{"formula": "LiCrO2", "sg": "C2/m", "experiment": "LiCrO2 (R-3m): ordered moment 2.68 μB (for Cr, neutron diffraction)", "xc": "r2SCAN", "maximum atom-resolved spin moment [μB]": 2.775}
{"formula": "rock-salt TiC", "sg": "Fm-3m", "case": "+1% biaxial strain in the (111) plane", "xc": "PBEsol", "remark": "without LO-TO splitting", "highest-frequency Γ mode without LO–TO splitting [cm-1]": 532}
{"formula": "ZrTaNb2N4", "sg": "R-3m", "xc": "PBEsol", "unit cell dimension a [Å]": 3.128, "lattice parameter c [Å]": 30.59, "crystal density [g cm⁻³]": 9.879, "mean nearest-neighbor separation [Å]": 2.193}
{"formula": "Na2Li3F5", "sg": "I4/mmm", "case": "-1.5% biaxial strain in the (001) plane", "xc": "PET-MAD-S 1.6 (machine-learned potential)", "E_strain [meV/atom]": 1.966, "average of the two in-plane principal stresses (tension taken as positive) [GPa]": -2.182}
{"formula": "GeNb3C3Sn", "sg": "Pmm2", "xc": "r2SCAN", "crystal density [g cm⁻³]": 6.252, "mean nearest-neighbor separation [Å]": 2.151, "unit cell dimension a [Å]": 3.484, "unit-cell edge length b [Å]": 7.221, "lattice parameter c [Å]": 5.342, "average distance from the Nb site to the atoms in its nearest-neighbour shell [Å]": 2.191}
{"formula": "LiCo3Fe3Ge4", "sg": "R3m", "case": "-0.5% biaxial strain in the (11-20) plane", "xc": "PET-OMat-S (machine-learned potential)", "E_strain [meV/atom]": 0.515, "average of the two in-plane principal stresses (tension taken as positive) [GPa]": -1.351}
{"formula": "ScAl3N4", "sg": "P-43m", "case": "on the lattice of GaAl3N4", "xc": "PBEsol", "electron effective mass m* [m0]": 0.67}
{"formula": "InAl2N3", "sg": "P63mc", "case": "+2.25% shear strain between [1-100] and [0001]", "xc": "PBE", "theoretical band-gap energy [eV]": 1.21}
{"formula": "MgZnO2", "sg": "R-3m", "case": "-1.5% uniaxial strain along [11-20]", "xc": "PBEsol", "E_strain [meV/atom]": 1.815, "σ (uniaxial, tension positive) [GPa]": -3.911}
{"formula": "MgCdZn3O5", "sg": "R3m", "case": "+3% biaxial strain in the (10-10) plane", "xc": "PBE", "strain component in the direction normal to (10-10) [%]": -3.197}
{"formula": "Ga3AlN4", "sg": "C2/m", "case": "on the lattice of Sc3AlN4", "xc": "r2SCAN", "mean nearest-neighbor separation [Å]": 2.132, "mean Ga-site bond distance (CN = 6) [Å]": 2.221}
{"formula": "HfZr2SiO8", "sg": "Pmm2", "xc": "MACE-MPA-0 (machine-learned potential)", "cell volume per atom [Å^3/atom]": 11.1}
{"formula": "IrCo2Ni", "sg": "P4/mmm", "xc": "MACE-MPA-0 (machine-learned potential)", "remark": "without LO-TO splitting", "highest-frequency Γ mode without LO–TO splitting [cm-1]": 229}
{"formula": "Cd2SeTe", "sg": "R-3m", "xc": "SCAN", "remark": "doubtful: it includes the strain energy of another functional's geometry", "ΔE_f [eV/atom]": -0.43}
{"formula": "Ag2PdP2O7", "sg": "C2/c", "case": "+2% biaxial strain in the (010) plane", "experiment": "unstrained Ag2PdP2O7 (C2/c): volume 13.71 Å³/atom (293 K, diffraction)", "xc": "PBE", "cell volume per atom [Å^3/atom]": 14.6}
{"formula": "ZrV3Si2Ge2", "sg": "Pm", "xc": "SevenNet-l3i5 (machine-learned potential)", "cell volume per atom [Å^3/atom]": 15.1}
{"formula": "TiTaC2", "sg": "P2/m", "case": "+1.5% uniaxial strain along [001], other dimensions held", "xc": "PBEsol", "theoretical band-gap energy [eV]": 0.00}
{"formula": "NbTaSi2", "sg": "Pmm2", "xc": "SCAN", "N(E) within ~0.2 eV of E_F [states/eV per atom]": 0.357, "Fermi velocity averaged over the Fermi surface [10⁵ m/s]": 7.272}
{"formula": "Ca2TiSnO6", "sg": "P4/mmm", "xc": "r2SCAN", "remark": "doubtful: it includes the strain energy of another functional's geometry", "ΔE_f [eV/atom]": -2.89}
{"formula": "SrHfO3 (strontium hafnate)", "sg": "P4/mbm", "experiment": "SrHfO3 (Pnma): formation enthalpy -1784 kJ/mol (298 K, Kubaschewski's thermochemical tables)", "xc": "PBEsol", "ΔE_f [eV/atom]": -3.50}
{"formula": "MoRu3", "sg": "Pm-3m", "xc": "PBE", "K_0 [GPa]": 300}
{"formula": "CaRuO3", "sg": "I4/mcm", "experiment": "CaRuO3 (Pnma): band gap 0 eV (a metal, no gap)", "xc": "LDA", "theoretical band-gap energy [eV]": 0.00}
{"formula": "GaAlN2", "sg": "Pmn21", "case": "+1.6% biaxial strain in the (001) plane", "xc": "LDA", "theoretical minimum vertical band gap [eV]": 2.670}
{"formula": "MgCdTe2", "sg": "R3m", "case": "-1% biaxial strain in the (0001) plane", "xc": "HSE06@PBE", "theoretical band-gap energy [eV]": 2.12}